| Crystal | Space group | Case | Theory | Remark | Result | experiment |
|---|---|---|---|---|---|---|
| copper germanate | - | 2D slab | r2SCAN+rVV10 | - | valence band maximum below the vacuum level 6.9 eV | - |
| MgCu2SiS4 | Pmn21 | Hf substituting for Cu, 1 in 8 | optB86b-vdW | doubtful: it includes the strain energy of another functional's geometry | substitution energy E_sub 1.4 eV | - |
| ScZrN2 | R-3m | (11-20) surface, 4.8 Å film | PET-OMAD-S (machine-learned potential) | - | E_surf 3.2 J m⁻² | - |
| theta-TaN | P-6m2 | (11-20) surface, 7.3 Å film | DFT (PBEsol) | - | computed band-gap energy 0.0 eV | bulk TaN (ε, hexagonal, P-62m): band gap 0 eV (a metal, no gap) |
| ramsdellite titanium dioxide | - | (100) slab, 18.8 Å thick | DFT (r2SCAN) | - | computed direct gap Eg,dir 3.177 eV | bulk TiO2 (anatase, I41/amd): smallest direct gap 3.5 eV |
| CaCo2Ga3 | Cmcm | Cd replacing Ga (9-fold site), 1/12 substitution | SG4 | doubtful: it includes the strain energy of another functional's geometry | substitution energy E_sub 1.5 eV | - |
| TlHfSe2Cl | P2_1/m | - | N12 | doubtful | direction-averaged optical dielectric constant 7.439; orientationally averaged refractive index in the long-wavelength limit 2.728 | - |
| IrIn2 | I4/mcm | (101) slab, 10.7 Å thick | HSE03+SOC | - | D(E) averaged from about 0.2 eV below to about 0.2 eV above EF 0.303 states/eV per atom | - |
| LiCu2Si | Fm-3m | - | DFT (r2SCAN) | - | cell length a 5.702 Å; crystallographic density Dx 5.809 g/cm³; average nearest-neighbor distance 2.469 Å; shortest interatomic contact 2.469 Å | a = 5.776 Å (diffraction) |
| YAP (yttrium orthoaluminate) | - | Ta replacing Y, 1/8 substitution | DFT-LDA | - | net spin magnetisation per cell 2 μB; max. atomic spin moment ms 1.326 μB | - |
| ScSH | P-6m2 | (11-20) slab, 6.9 Å thick | hybrid DFT (HSE06) | - | computed direct gap Eg,dir 2.418 eV | - |
| Mg5Sn2 | Ibam | (110) slab, 13.1 Å thick | PET-OMat-S (machine-learned potential) | - | E_surf 0.5 J m⁻² | - |
| CaAg2S2 | P-3m1 | (11-20) slab, 4.1 Å thick | HISS | - | computed direct gap Eg,dir 2.584 eV | - |
| filled beta-Mn-type Mo3Pd2N | - | S replacing N, 1/4 substitution | vdW-DF3-opt1 | - | D(E) averaged from about 0.4 eV below to about 0.4 eV above EF 0.584 states/eV per atom | - |
| Nb5WC3 | P3m1 | Cr replacing W, 1/4 substitution | DFT (PBEsol) | - | substitution energy E_sub 0.4 eV | - |
| Cs6K4CuAgSb4 | P2/m | - | PBE0 | - | computed band-gap energy 2.2 eV | - |
| AuCu5Sn6 | P-31m | (11-20) slab, 3.6 Å thick | DFT (PBEsol) | - | work function Φ 4.4 eV | - |
| Ti5Rh3 | Im-3m | Co replacing Rh, 1/12 substitution | rMS-RPBEl | doubtful: it includes the strain energy of another functional's geometry | substitution energy E_sub 1.2 eV | - |
| δ-Pd2Al3 | - | - | mBEEF | - | D(E) averaged from about 0.4 eV below to about 0.4 eV above EF 0.230 states/eV per atom | - |
| SiBiTe3 | - | 2D slab | hybrid DFT (HSE06) | - | computed widest band gap in the vicinity of the Fermi level 2.006 eV; computed E_gap (HOMO-LUMO) 2.006 eV | - |
| Fe3RhCo2 | P4/mmm | (110) surface, 4.0 Å film | DFT (r2SCAN) | - | D(E) averaged from about 0.2 eV below to about 0.2 eV above EF 0.542 states/eV per atom; spin polarization near the Fermi level -62.49 %; max. atomic spin moment ms 3.185 μB | - |
| magnesium chromate | C2/m | neutral O monovacancy (site 2 of 5), 24 atoms per supercell | HSE03 | - | computed widest band gap in the vicinity of the Fermi level 2.447 eV; computed E_gap (HOMO-LUMO) 2.447 eV; net spin magnetisation per cell 2 μB; max. atomic spin moment ms 1.546 μB | - |
| tantalum disulfide | C2/m | - | HSE06+D3(BJ) | - | volume per atom 18 Å³/atom | TaS2 (Fmm2): volume 35.06 Å³/atom (diffraction) |
| WMoS4 | - | neutral S-on-Mo antisite in a sheet, 24-atom cell | rSCAN | - | computed widest band gap in the vicinity of the Fermi level 0.679 eV; computed E_gap (HOMO-LUMO) 0.434 eV | - |
| Zr2V3W | R-3m | neutral V-on-W antisite, 24-atom cell, from the pure elements | DFT (r2SCAN) | - | formation enthalpy 0.5 eV | - |
| potassium dititanate | C2/m | P replacing O (next to 1 Ti), 1/20 substitution | hybrid DFT (HSE06) | - | computed E_gap (HOMO-LUMO) 1.579 eV; net spin magnetisation per cell 1 μB; max. atomic spin moment ms 0.453 μB | - |
| UCo | I2_13 | - | MACE-MPA-0 (machine-learned potential) | - | volume per atom 16 Å³/atom | volume 16.05 Å³/atom (diffraction) |
| Ta10Ge7 | P-31m | (10-11) slab, 8.4 Å thick | r2SCAN+rVV10+SOC | - | work function Φ 4.1 eV | - |
| Pb4SnS5 | I4/m | (100) surface, 9.3 Å film | DFT (r2SCAN) | doubtful: the cells may differ in a second way, such as a distortion that only some of them made, so their differences needn't come from the stated change | electron affinity (EA) 3.3 eV | - |
| InAl3P3As | C2 | neutral Al monovacancy (next to 1 As and 3 P), 48 atoms per supercell | AK13 | - | net spin magnetisation per cell 1 μB; max. atomic spin moment ms 0.157 μB | - |
| Nb2CrMn | P4/mmm | neutral Mn vacancy, 32-atom cell, from the pure elements | SCAN+rVV10 | doubtful: it includes the strain energy of another functional's geometry | formation enthalpy 2.2 eV | - |
| ordered GaTe0.75S0.25 | P-3m1 | Cd replacing Ga (site 2 of 4), 1/24 substitution | SevenNet-l3i5 (machine-learned potential) | doubtful: it includes the strain energy of another functional's geometry | substitution energy E_sub 0.7 eV | - |